{"compound": "Cu3PSe4", "space_group": "Pmn21", "system": "-1% biaxial strain in the (001) plane", "method": "r2SCAN", "calculated min. direct gap [eV]": 0.425, "expt.": "unstrained Cu3PSe4 (Pmn21): band gap 1.4 eV (powder, 295 K, diffuse reflectance)"}
{"compound": "Ge1 N2 Sc3", "space_group": "#194", "method": "r2SCAN", "calculated Eg [eV]": 0.00}
{"compound": "Ge1 Nb4 Si3 W2", "space_group": "#38", "method": "PBEsol", "atomic volume [Å3/atom]": 15.3}
{"compound": "Fe2Pd9Bi", "space_group": "I4/mmm", "system": "I4/mmm order with 56% unlike pairs", "method": "r2SCAN", "density [g/cm3]": 11.53, "average nearest-neighbor distance [angstrom]": 2.719, "lattice constant a [angstrom]": 5.591, "c-axis lattice parameter [angstrom]": 23.55}